First-principles data

BiPb2ScO6 [No. 38] was studied in DFT-PBEsol, where its minimum optical phonon frequency ω_min at the Γ point (imaginary modes negative) equals -59.75 cm^-1.

Within PET-OMAD-S (machine-learned potential), WC-type NbN (on the lattice of WN) is found to have an elastic stiffness coefficient c44 of 220.7 GPa.

Within optB88-vdW, TiWO4 [No. 65] (at 4 GPa) is found to have an electronic DOS in a window of about ±0.2 eV centered on the Fermi energy of 0.627 states/eV per atom.

Sn2NiCu2Ag3 [No. 6] (-0.75% biaxial strain in the (001) plane) was studied in DFT-PBE, where its theoretical energy band gap equals 0.00 eV.

Within AM05, Hg4SSe3 [P3m1] (+2.4% biaxial strain in the (0001) plane, other dimensions held) is found to have an energy relative to the unstrained structure of 14.82 meV per atom and an average in-plane stress (tensile positive) of 3.306 GPa.

YGa2N3 [P-3m1] was studied in r²SCAN+rVV10, where its theoretical smallest valence-to-conduction band gap at the same k-point equals 1.842 eV.

Within vdW-DF, Nb2TaN3 [No. 164] (at 10 GPa) is found to have an electronic DOS in a window of about ±0.2 eV centered on the Fermi energy of 0.439 states/eV per atom.

Hg3Mg3Se5S [No. 8] (+1% biaxial strain in the (001) plane) was studied in HSE06@PBE, where its theoretical smallest valence-to-conduction band gap at the same k-point equals 1.080 eV.

A sheet of RbI was studied in DFT-PBEsol, where its minimum optical phonon frequency ω_min at the Γ point (imaginary modes negative) equals 19.60 cm^-1.

SnW3S8 [No. 44] was studied in PBE+D3(BJ), where its electronic DOS in a window of about ±0.4 eV centered on the Fermi energy equals 0.193 states/eV per atom.

BiY2P3 [No. 187] was studied in PET-MAD-S 1.6 (machine-learned potential), where its minimum optical phonon frequency ω_min at the Γ point (imaginary modes negative) equals 52.13 cm^-1.

Experiment gives HgSe (F-43m) a bulk modulus of 50 GPa. Within DFT-PBEsol, zinc-blende HgSe is found to have a bulk modulus K of 52 GPa.

W2S3Se [P3m1] was studied in GFN1-xTB (tight binding), where its bulk modulus K equals 62 GPa.

HfNbO4 [No. 65] was studied in MACE-MPA-0 (machine-learned potential), where its volume per atom equals 12.6 A^3/atom.

In2Ga2SeTe3 [Pmm2] was studied in DFT (r2SCAN), where its lattice parameter along the a axis equals 4.197 Å, its b lattice parameter equals 6.023 Å, its length of lattice vector c equals 8.446 Å, its ρ equals 6.462 g/cc, its mean NN distance equals 2.916 Å and its d_min(Ga–first shell) equals 2.851 Å.

A sheet of Mo2SeS3 (-0.8% biaxial strain in its plane) was studied in Stillinger-Weber (force field), where its energy relative to the unstrained structure equals 1.547 meV per atom and its avg. in-plane σ2D (tension > 0) equals -1.089 N/m.

CoRuSi4 [No. 166] was studied in DFT-PBEsol, where its lattice parameter along the a axis equals 3.778 Å, its length of lattice vector c equals 39.57 Å, its ρ equals 5.546 g/cc, its mean NN distance equals 2.329 Å, its d_min(Ru–first shell) equals 2.418 Å and its maximum first-shell bond length around ruthenium equals 2.509 Å.

corundum-type Ta2Mg4O9 (+3% biaxial strain in the (11-20) plane, other dimensions held) was studied in HSE06@PBE, where its theoretical smallest valence-to-conduction band gap at the same k-point equals 6.134 eV.

Within DFT (r2SCAN), MnAlSr2O5F [No. 47] (remark: not the ground state; doubtful) is found to have an electronic DOS in a window of about ±0.2 eV centered on the Fermi energy of 0.053 states/eV per atom and a degree of spin polarisation around EF of -11.66 %.

ZrHfMg2O6 [No. 225] was studied in AM05 (remark: doubtful: it includes the strain energy of another functional's geometry), where its heat of formation equals -2.51 eV per atom.

GaIn3PAs3 [No. 25] (+0.75% uniaxial strain along [100]) was studied in PET-OMat-S (machine-learned potential), where its volume per atom equals 27.5 A^3/atom.

Within SCAN, ScIn3O6 [No. 148] (R-3 order with 50% unlike pairs) (remark: doubtful: it includes the strain energy of another functional's geometry) is found to have a total-energy difference E − E(ordered R3) of 1.249 meV per atom.

Within DFT (LDA), MoN [No. 194] (+1% biaxial strain in the (0001) plane) (remark: without LO-TO splitting) is found to have a highest-frequency Γ mode without LO–TO splitting of 619 cm^-1.

RbS4I [No. 216] was studied in DFT-PBE, where its volume per atom equals 38.4 A^3/atom.

Within PET-OMat-S (machine-learned potential), ScYAl2O6 [P-3m1] (-2% biaxial strain in the (0001) plane) is found to have a volume per atom of 11.1 A^3/atom.

Within DFT (LDA), Al2GaInP4 [No. 6] (+4.5% shear strain between [001] and [100]) is found to have an energy relative to the unstrained structure of 4.721 meV per atom and a τ of 1.590 GPa.

Ga2In2P3Sb [No. 38] (+2% biaxial strain in the (010) plane) was studied in DFT-PBEsol, where its maximum first-shell bond length around phosphorus equals 2.621 Å and its εzz (z normal to the (010) plane) equals -1.192 %.

Experimentally, SrBr2 (P4/n) has a volume of 32.08 Å³/atom (diffraction). Within DFT-PBEsol, beta-SrBr2 is found to have a volume per atom of 32.6 A^3/atom.

AlGa2PAs2 [No. 119] was studied in DFT-PBE, where its harmonic average of the effective mass of holes over crystal directions equals 0.179 m_0.

Sn3GeO8 [No. 71] was studied in vdW-DF-C09, where its harmonic average of the effective mass of holes over crystal directions equals 1.385 m_0.

TiWVC2 [R3m] (+1.2% biaxial strain in the (0001) plane) was studied in DFT (r2SCAN), where its volume per atom equals 11.3 A^3/atom.

ZrTiSe4 [I-4m2] (+4.5% biaxial strain in the (001) plane) was studied in DFT (r2SCAN), where its theoretical energy band gap equals 0.00 eV.